Simulation summary

Task: estimate the DFT-PBEsol result for Mg2 S3 Te1 Zn2 (space group Cm, no. 8).
Answer: calculated smallest direct gap 1.113 eV

Q: What does DFT (LDA) give for Ca3 S2 Te1 (space group P-3m1, no. 164) (-1.5% biaxial strain parallel to (0001))?
A: The calculated smallest direct gap is 1.904 eV.

Task: estimate the DFT (LDA) result for Al1 N2 Sc1 (space group R-3m, no. 166) (ε = -2.4% along [11-20], all other strain components zero).
Answer: calculated smallest direct gap 2.379 eV

Task: estimate the DFT-r2SCAN result for Cd3 Hg2 S2 Te3 (space group Imm2, no. 44).
Answer: calculated smallest direct gap 0.213 eV

Q: What does HSE06+D3(BJ) give for S1 Se2 Te1 Zr2 (space group Pm, no. 6) (remark: doubtful: the gap is so narrow that the bands may be crossed or inverted)?
A: The calculated smallest direct gap is 0.458 eV.

Task: estimate the DFT-HSE06 result for Cs1 P2 Rb1 Zn2 (space group P-3m1, no. 164).
Answer: calculated smallest direct gap 1.426 eV and hole mass (harmonic mean over directions) 0.231 m_e

Task: estimate the evGW@r2SCAN result for Ag2 Cl2 Cs1 I1 (space group P2_1/m, no. 11).
Answer: calculated smallest direct gap 4.571 eV

Q: What does HISS+SOC give for N6 Zn1 (space group C2, no. 5)?
A: The calculated smallest direct gap is 6.008 eV and the hole mass (harmonic mean over directions) is 1.814 m_e.

Q: What does HISS give for Br3 I2 Nb1 Rb2 Se1 (space group Fmm2, no. 42)?
A: The calculated smallest direct gap is 2.216 eV.

Q: What does DFT-PBEsol give for Ba3Zr2PbO9 (space group P-3m1) (-1.5% biaxial strain in the (0001) plane)?
A: The calculated smallest direct gap is 3.389 eV.

Q: What does GLLB-SC give for Br1 Co1 O6 Sr1 (space group P312, no. 149) (-0.5% uniaxial strain parallel to [0001])?
A: The calculated smallest direct gap is 2.290 eV.

Task: estimate the HSE12 result for Al1 Na1 Se3 Sn1 Te1 (space group P1, no. 1) (under 4 GPa pressure).
Answer: calculated smallest direct gap 3.023 eV

Task: estimate the DFT-HSE06 result for Ga4AlBN6 (space group R3) (at 6 GPa).
Answer: calculated smallest direct gap 4.298 eV

Task: estimate the r2SCAN0 result for zinc silicon nitride (space group P3m1, no. 156).
Answer: calculated smallest direct gap 3.065 eV

Task: estimate the DD-r2SCANH result for vacancy-ordered double perovskite cesium tellurium bromide.
Answer: calculated smallest direct gap 3.912 eV

Q: What does DFT-HSE06 give for Ge1 Si1 (space group Pmma, no. 51)?
A: The calculated smallest direct gap is 1.195 eV.

Task: estimate the HISS result for Cd1 Mg2 S2 Se1 (space group R3m, no. 160) (under 4 GPa pressure).
Answer: calculated smallest direct gap 3.188 eV

Q: What does DFT-r2SCAN give for As1 Au1 Sr2 (space group Fm-3m, no. 225)?
A: The calculated smallest direct gap is 1.136 eV.

Task: estimate the DFT-PBEsol result for beta-cristobalite-type germanium dioxide (space group I-42d, no. 122) (+1.2% uniaxial strain parallel to [001]).
Answer: calculated smallest direct gap 4.016 eV
As measured, unstrained GeO2 (rutile, P42/mnm) has a band gap of 4.6 eV.

Task: estimate the DFT-HSE06 result for silver aluminum sulfide (space group C2, no. 5).
Answer: calculated smallest direct gap 2.678 eV
In experiments on AgAlS2 (I-42d), the band gap is 3.13 eV (single crystal, room-temperature gap).

Q: What does DFT (LDA) give for In1 Ir1 Mg1 Zr1 (space group F-43m, no. 216) (-3% uniaxial strain parallel to [110])?
A: The calculated smallest direct gap is 1.190 eV.

Q: What does DFT-HSE06 give for As1 Bi1 K2 Mg2 (space group P4mm, no. 99)?
A: The calculated smallest direct gap is 1.198 eV.

Task: estimate the DFT-HSE06 result for aluminum tantalate (space group C2/c, no. 15).
Answer: calculated smallest direct gap 5.049 eV

Q: What does DFT-HSE06 give for cubic potassium zinc fluoride (under 10 GPa pressure)?
A: The calculated smallest direct gap is 8.789 eV.

Task: estimate the HISS result for Ga2 In2 S1 Te3 (space group P3m1, no. 156) (-1.5% biaxial strain parallel to (0001)).
Answer: calculated smallest direct gap 1.467 eV

Task: estimate the DD-RSH-CAM result for Bi1 O6 Sb1 Sr2 (space group R-3, no. 148).
Answer: calculated smallest direct gap 5.134 eV

Task: estimate the HISS result for Ba2 Br6 K1 Na1 (space group R3, no. 146) (biaxially strained by +1.5% in the (0001) plane, cell otherwise fixed).
Answer: calculated smallest direct gap 6.106 eV

Task: estimate the GW (G0W0@PBEsol) result for Hf1 I6 Li2 (space group R-3, no. 148).
Answer: calculated smallest direct gap 3.713 eV

Q: What does DFT-HSE06 give for rubidium hexafluorotitanate (space group Fm-3m, no. 225) (at the lattice parameters of Cs2TiF6)?
A: The calculated smallest direct gap is 7.322 eV and the median energy of the optical transitions is 15.54 eV.

Q: What does DFT-HSE06 give for Na6 O1 Se2 (space group P-3m1, no. 164) (at the lattice parameters of Na6OTe2)?
A: The calculated smallest direct gap is 2.031 eV.

Task: estimate the DFT-HSE06 result for Al2 P1 Sb1 (space group P3m1, no. 156) (+3% biaxial strain parallel to (0001)).
Answer: calculated smallest direct gap 0.713 eV, energy relative to the unstrained cell 19.92 meV/atom and mean in-plane stress, positive in tension 4.149 GPa

Q: What does DFT-PBEsol give for Al1 Ga3 In1 N5 (space group R3m, no. 160)?
A: The calculated smallest direct gap is 0.758 eV.